| crystal | symmetry | method | remark | result | expt. |
|---|---|---|---|---|---|
| LiCaAlF6 (LiCAF) | - | r2SCAN+rVV10 | - | cell length a 4.965 Å; c-axis lattice parameter 9.611 Å | a = 5, c = 9.65 Å (single crystal) |
| KYbW2O8 | C2/c | PBEsol | - | cell length a 10.637 Å; unit-cell parameter b 10.290 Å; c-axis lattice parameter 7.454 Å; β angle 130.81 deg | - |
| Ba3ThSe7 | Imm2 | RPBE | - | cell length a 5.946 Å; unit-cell parameter b 12.771 Å; c-axis lattice parameter 9.773 Å | - |
| PbHfO3 | Pbam | optB88-vdW | - | cell length a 5.873 Å; unit-cell parameter b 11.779 Å; c-axis lattice parameter 8.226 Å | a = 5.858, b = 11.722, c = 8.225 Å (diffraction, on the paper's own axes) |
| chalcopyrite CuInS2 | I-42d | PBEsol | - | cell length a 5.485 Å; c-axis lattice parameter 11.042 Å | a = 5.528, c = 11.08 Å (chalcopyrite, 298 K) |
| cubic Li2S | - | HSE06 | - | cell length a 5.684 Å | a = 5.7 Å (fluorite) |
| Mo5Ge3 | P63/mcm | HSE06 | - | cell length a 7.409 Å; c-axis lattice parameter 5.082 Å | - |
| cubic Laves phase ZrMo2 | - | RPBE | - | cell length a 7.653 Å | a = 7.589 Å |
| beta-Nb3Br8 | - | optB86b-vdW | - | cell length a 7.077 Å; c-axis lattice parameter 38.816 Å | a = 7.08, c = 38.975 Å (diffraction) |
| Ag2GeS3 | Cmc2_1, #36 | MS2 | - | cell length a 11.594 Å; unit-cell parameter b 7.089 Å; c-axis lattice parameter 6.446 Å | a = 11.788, b = 7.075, c = 6.343 Å (300 K, synchrotron powder XRD, on the paper's own axes) |
| alpha-CoI2 | P-3m1 | PBEsol | - | cell length a 3.798 Å | a = 3.96 Å |
| Cd4P2I3 | Pbca, #61 | r2SCAN | - | cell length a 12.701 Å; unit-cell parameter b 13.028 Å; c-axis lattice parameter 12.802 Å | a = 12.654, b = 12.89, c = 12.725 Å (diffraction, on the paper's own axes) |
| ZrSnS3 (zirconium tin sulfide) | Pnma, #62 | BEEF-vdW | - | cell length a 9.569 Å; unit-cell parameter b 3.770 Å; c-axis lattice parameter 14.355 Å | a = 9.188, b = 3.717, c = 13.839 Å (295 K, diffraction, on the paper's own axes) |
| orthorhombic I | Cmce | r2SCAN | - | cell length a 7.745 Å; unit-cell parameter b 4.631 Å; c-axis lattice parameter 9.851 Å | a = 7.27, b = 4.79, c = 9.793 Å (diffraction, on the paper's own axes) |
| ZrSe3 (zirconium selenide) | P2_1/m, #11 | MS2 | - | cell length a 5.410 Å; unit-cell parameter b 3.762 Å; c-axis lattice parameter 9.800 Å; β angle 97.59 deg | a = 5.415, b = 3.753, c = 9.473 Å (295 K, powder X-ray diffraction, on the paper's own axes) |
| monoclinic Ga2Se3 | - | HSE06+D3 | - | cell length a 6.605 Å; unit-cell parameter b 11.527 Å; c-axis lattice parameter 6.593 Å; β angle 108.85 deg | a = 6.66 Å (diffraction structure determination, on the paper's own axes) |
| Ni3Sn-type LaAl3 | - | HSEsol | - | cell length a 6.570 Å; c-axis lattice parameter 4.662 Å | a = 6.662, c = 4.609 Å (hexagonal, Mg3Cd type) |
| EuF2 (europium fluoride) | Fm-3m, #225 | PBEsol | - | cell length a 5.761 Å | a = 5.808 Å (fluorite type (C1)) |
| K2Si2O5 | Cc, #9 | revPBE | it relaxed far from the starting structure | cell length a 17.059 Å; unit-cell parameter b 11.566 Å; c-axis lattice parameter 10.261 Å; β angle 116.67 deg | - |
| 1T-SnSe2 | - | PBEsol | - | cell length a 3.817 Å; c-axis lattice parameter 6.159 Å | a = 3.83 Å (CdI2-type layered, single crystal, HRTEM) |
| EuIr2Si2 (europium iridium silicide) | I4/mmm, #139 | optB86b-vdW | - | cell length a 4.101 Å; c-axis lattice parameter 10.119 Å | a = 4.066, c = 10.022 Å (10 K, synchrotron powder diffraction) |
| SiI4 | Pa-3, #205 | PBEsol | - | cell length a 11.919 Å | a = 11.99 Å (cubic, X-ray diffraction) |
| hcp Re | P63/mmc | BLYP | - | cell length a 2.813 Å; c-axis lattice parameter 4.531 Å | a = 2.761, c = 4.457 Å (single crystal, 293 K, X-ray diffraction) |
| α-Y | - | vdW-DF3-opt2 | - | cell length a 3.612 Å; c-axis lattice parameter 5.605 Å | a = 3.65 Å (hexagonal) |